In6Se5S, sheet, -1% uniaxial strain along a shortest lattice vector
functional: r²SCAN+D3(BJ)
calculated VBM–CBM gap: 2.13 eV

tetragonal ZrTiCo2Bi2 [P-4m2], at the lattice parameters of ZrTiCo2Sb2
functional: HSE03
calculated VBM–CBM gap: 1.14 eV

monoclinic HfSi3O8 [P2/m]
functional: GW (G0W0@PBE)
calculated VBM–CBM gap: 3.86 eV

K2TiMoO6 [P4/mmm], at 10 GPa
functional: DFT (PBE)
calculated VBM–CBM gap: 0.00 eV

rhombohedral InAlAsSb [R3m], under biaxial strain of -1.2% in the (0001) plane
functional: PBE0
calculated VBM–CBM gap: 1.13 eV

monoclinic Cu2PbZrTe4 [Pm]
functional: DFT (PBEsol)
calculated VBM–CBM gap: 0.00 eV

orthorhombic Hf2GeSiO8 [Cmm2], at the lattice parameters of Pb2GeSiO8
functional: LAK
calculated VBM–CBM gap: 3.13 eV

SnGe2S3 [P4/mmm]
functional: hybrid DFT (HSE06)
remark: doubtful: the step to a band edge, which was taken from another method's bands, may not hold here
calculated VBM–CBM gap: 0.00 eV

InGa2N3 [P63mc]
functional: HSE06@PBE
calculated VBM–CBM gap: 1.65 eV

tetragonal LuBiAl2O6 [P4/mmm], pressurized to 5 GPa
functional: HSE06@PBE
calculated VBM–CBM gap: 4.42 eV

monoclinic NbWAsP3 [Cm]
functional: DFT (PBEsol)
calculated VBM–CBM gap: 0.00 eV

monoclinic ordered WS0.75Se1.25 [Pm], +1.2% shear, axes [010] and [001]
functional: r²SCANh
calculated VBM–CBM gap: 1.39 eV

monoclinic YAl2N3 [Cm]
functional: DFT (PBEsol)
calculated VBM–CBM gap: 2.30 eV

2H delafossite copper gallium oxide
functional: DFT-LDA
calculated VBM–CBM gap: 1.17 eV
experiment: CuGaO2 (delafossite): optical gap 3.6 eV (direct absorption edge)

rhombohedral ScInGa2O6 [R3], under biaxial strain of +3% in the (0001) plane
functional: DFT (PBE)
calculated VBM–CBM gap: 2.11 eV

cubic CuNi4FeS8 [F-43m], at the lattice parameters of CuCr4FeS8
functional: DFT (PBEsol)
calculated VBM–CBM gap: 0.00 eV

Ge3Si5 [Pmm2], +4.5% biaxial strain in the (001) plane, other dimensions held
functional: GFN1-xTB (tight binding)
calculated VBM–CBM gap: 0.32 eV

trigonal ordered Mg0.5Zn0.5O [P3m1]
functional: hybrid DFT (HSE06)
calculated VBM–CBM gap: 3.41 eV
experiment: Mg0.5Zn0.5O (alloy, P63mc): band gap 4.5 eV (film)

ordered W0.5Mo0.5S2, atomically thin sheet
functional: HSE06@PBE
calculated VBM–CBM gap: 2.28 eV

trigonal Al3B3N5P [P3m1], pressurized to 2 GPa
functional: hybrid DFT (HSE06)
calculated VBM–CBM gap: 0.00 eV

zinc-blende gallium antimonide, +2% (001) biaxial strain, out-of-plane dimension fixed
functional: DFT (PBE)
calculated VBM–CBM gap: 0.00 eV
experiment: unstrained GaSb (F-43m): band gap 0.67 eV (298 K)

PbSi5N8 [R-3m], +4.5% biaxial strain in the (0001) plane
functional: HSE06@PBE
calculated VBM–CBM gap: 1.89 eV

GeSi13 [Cm]
functional: DFT (PBE)
calculated VBM–CBM gap: 0.61 eV

ε-Bi2O3 [Pccn], +1% biaxial strain in the (100) plane, other dimensions held
functional: DFT (PBEsol)
calculated VBM–CBM gap: 2.32 eV
experiment: unstrained Bi2O3 (α, monoclinic, P21/c): band gap 2.8 eV